According to DD-r2SCANH with spin-orbit coupling, AgLuMg3S5 [Cm] has an excess of the least direct gap over the band gap by DD-r2SCANH of 0.89 eV.
At the r2SCAN level, Pt2Si4U3 [P-62m] (no spin) shows a density of 12.16 g/cm³, a cohesive energy of 5.71 eV/atom and a states at Fermi level of 1.777 per eV per atom.
According to r2SCAN+rVV10, MgO4 [Pna21] has a magnetic moment of 0.0 μB per atom.
At the HSE06 level, PdRb2S6 [P42/m] shows a computed band gap of 2.0 eV.
According to r2SCAN+rVV10, Br3Tc [Fddd] has a formation energy of -0.5 eV per atom.
At the r2SCAN level, Ge4IrLi [I4/mcm] shows a shear modulus of 85 GPa and a Young's modulus of 199 GPa.
At the PBE level, Ca2PtSn [F-43m] shows a density of 7.34 g/cm³, a cohesive energy of 3.77 eV/atom and a states at Fermi level of 0.00 per eV per atom.
According to r2SCAN+rVV10, Cd2K11Sb5 [P-1] has a volume of 38 Å³ per atom.
At the r2SCAN+U level, CuMoF8 [P21] shows a density of 3.54 g/cm³ and an energy above competing phases of 35 meV/atom.
At the r2SCAN+U level, FeLiMn2O4 [I-42m] shows a magnetic moment of 0.6 μB per atom.
According to r2SCAN linear response, Monte Carlo, CoO2Rb [I-42d] (transition: Néel) has a Néel temperature by linear response of 813 K.
According to r2SCAN, ABW-type AlO4RbSi has a magnetic moment of 0.0 μB per atom.
Measurements on Lu2O3 (I213) find a volume of 14.02 Å³/atom (diffraction). At the r2SCAN level, Lu2O3 [R-3c] shows a volume of 14 Å³ per atom.
At the PBEsol+U+V level, CuFe3O6 [Pc] (element: Fe) shows a mean U by linear response of 6.43 eV, a mean V to the ligands by linear response of 1.18 eV and a d share of the valence-band top by PBEsol+U+V of 17 %.
At the r2SCAN level, Ag4O12Ta3Ti [R-3] shows a computed band gap of 0.0 eV.
According to LDA, Hf9Re3PtSi [P63/mmc] has a volume of 18 Å³ per atom.